Computed values

The (112̄0) facet of rhombohedral ordered Sn₀.₅Ge₀.₅S₀.₅Te₀.₅ (R3m, #160) (8.3 Å thick film) was studied in PBE, where its ionization potential equals 4.6 eV.
Within PBEsol, orthorhombic Hf₂ZrAl (Pmm2, #25) is found to have a lattice constant a of 3.091 Å, a lattice constant b of 4.962 Å and a lattice constant c of 5.289 Å.
A neutral C-on-Al antisite defect in monoclinic Zr₅Al₂C₃ (C2/m, #12) (supercell size: 30 atoms) was studied in PBE, where its density of states within about 0.4 eV of the Fermi level equals 0.368 states/eV per atom.
A neutral Sb vacancy in a sheet of Sb₂SeTe₂ (supercell size: 35 atoms) was studied in PBEsol (remark: doubtful), where its work function equals 5.0 eV.
A neutral P-on-Al antisite defect in orthorhombic AlP (Imm2, #44) (in-plane strain: -1% biaxial, plane: (110), cell size: 32 atoms, μ_Al at the Al-rich limit) was studied in PET-OMat-S (machine-learned potential), where its defect formation energy equals 4.1 eV.
Sb substituting for Mg in MgO (Fm-3m) (1 in 16) was studied in LDA (VWN), where its net spin moment of the cell equals 0.930 μB and its largest spin moment on one atom equals 0.203 μB.
Within PBEsol, the (010) surface of PtNiGe2 (Pmc21) (17.9 Å film) is found to have a mean distance to the nearest neighbour of 2.389 Å, a distance between the film's outermost nuclei of 16.43 Å and a shortest distance between two atoms of 2.359 Å.
Within LDA, a neutral Br vacancy (site 1 of 3) in a sheet of Bi₂In₂As₃Br₃ (supercell size: 20 atoms) (remark: doubtful) is found to have a work function of 5.5 eV.
Within PBE, a Ga-on-Sn substitution (4-fold site) in trigonal SnSi₂CGe₂ (P3m1, #156) (25% Ga-doped) is found to have a lattice constant a of 3.757 Å, a lattice constant c of 19.19 Å, a mean distance from the doped site to its nearest neighbour of 2.007 Å and a change in volume per atom of -2.713 %.
A neutral Si-on-Ti antisite in TiSi (Cmmm) (32-atom cell) was studied in BLYP, where its density of states within about 0.4 eV of the Fermi level equals 0.612 states/eV per atom.
The (010) facet of monoclinic ordered Zr₀.₂₅Ti₀.₇₅N (C2/m, #12) (6.1 Å thick film) was studied in PBE, where its density of states within about 0.2 eV of the Fermi level equals 0.479 states/eV per atom.
orthorhombic Au₂PbP₂ (Cmcm, #63) was studied in PBE, where its density of states within about 0.4 eV of the Fermi level equals 0.325 states/eV per atom.
Within HSE06@PBE, a nanosheet of monoclinic ordered W₀.₅Mo₀.₅S₂ (Cm, #8) (2L) is found to have a theoretical band gap of 1.8 eV. As measured, W0.5Mo0.5S2 (alloy, P63/mmc) has an optical gap of 1.87 eV (1 layer, reflectance contrast at room temperature).
The (100) facet of orthorhombic CoNiSi₄ (Pmmn, #59) (7.5 Å thick film) was studied in PBE, where its work function equals 5.0 eV.
The (110) facet of tetragonal HfPtBi (I4mm, #107) (7.2 Å thick film) was studied in PBE, where its surface energy equals 1.0 J/m².
The (100) facet of tetragonal ScPO₄ (I4̄, #82) (11.4 Å thick film) was studied in PBE, where its surface energy equals 0.8 J/m².
Within PBEsol, the (101̄0) facet of trigonal MgZn₅O₆ (P31m, #157) (14.6 Å thick film) is found to have an electron affinity of 4.9 eV.
Within r2SCAN, the (101̄0) facet of trigonal Cu₂Al₃ (P3̄m1, #164) (14.4 Å thick film) (remark: doubtful: it includes the strain energy of another functional's geometry) is found to have a surface energy of 1.6 J/m².
The (010) facet of monoclinic CoPdSi₂ (P2₁/m, #11) (9.9 Å thick film) was studied in PBE, where its mean distance to the nearest neighbour equals 2.277 Å, its distance between the film's outermost nuclei equals 8.146 Å and its shortest distance between two atoms equals 2.184 Å.
Within revPBE+D3(BJ), the (110) facet of cubic AlAs (16.1 Å thick film) is found to have a theoretical band gap of 1.0 eV. Experiment gives bulk AlAs (F-43m) a band gap of 2.2 eV (298 K).
Within revPBE, the (110) facet of bcc Mo (13.4 Å thick film) (remark: doubtful: it includes the strain energy of another functional's geometry) is found to have a surface energy of 2.7 J/m². In the lab, Mo (Im-3m) shows a mean surface energy of 2.6 J/m².
AlIn3Ga2N6 (P1) was studied in GFN1-xTB (tight binding), where its volume equals 15 Å³ per atom.
Within HSE06, N-phase NaNbO₃ is found to have a theoretical band gap of 4.0 eV. When NaNbO3 (Pbcm) is measured, the band gap is 3.4 eV (approximate typical value).
The (001) facet of cubic MoTe₂ (Pa3̄, #205) (6.8 Å thick film) was studied in PBE (remark: doubtful: the cells may differ in a second way, such as a distortion that only some of them made, so their differences needn't come from the stated change), where its surface energy equals -0.2 J/m².
Within LDA, a nanosheet of BP is found to have a mean in-plane Young's modulus of the sheet of 140.6 N/m.
The (112̄0) facet of trigonal ordered Sn₀.₂₅Si₀.₇₅ (P3m1, #156) (film thickness: 8.1 Å, termination: H) was studied in PBE, where its ionization potential equals 4.8 eV.
Within r2SCAN, a P-on-O substitution in a sheet of SnO₂ (7.14% P-doped) is found to have a height between the outermost atoms of 2.772 Å, a mean distance from the doped site to its 3 nearest neighbours of 2.529 Å and a change in area per atom of 2.891 %.
The (11-20) surface of SnSi5 (P3m1) (7.9 Å film, hydrogen-capped) was studied in PBE (remark: doubtful: it includes the strain energy of another functional's geometry), where its surface energy relative to the bulk and H2 molecules equals 0.069 J/m².
The (110) facet of orthorhombic ordered TiGa₀.₅Al₀.₅ (Pmmm, #47) (4.6 Å thick film) was studied in PBE, where its mean distance to the nearest neighbour equals 2.750 Å, its distance between the film's outermost nuclei equals 2.476 Å and its shortest distance between two atoms equals 2.694 Å.
Within r2SCAN, the (010) surface of MgCdZn2O4 (Amm2) (7.9 Å film) is found to have an electron affinity of 5.6 eV.
Within LDA, a neutral N interstitial in rhombohedral Li₁₆Nb₂N₈O (R3̄, #148) (supercell size: 27 atoms) is found to have a theoretical widest gap near the Fermi level of 1.240 eV and a theoretical gap between filled and empty levels of 0.554 eV.
Within HSE06@PBE, a nanosheet of orthorhombic SiP (thickness 1 layer) is found to have an ionization potential of 6.2 eV.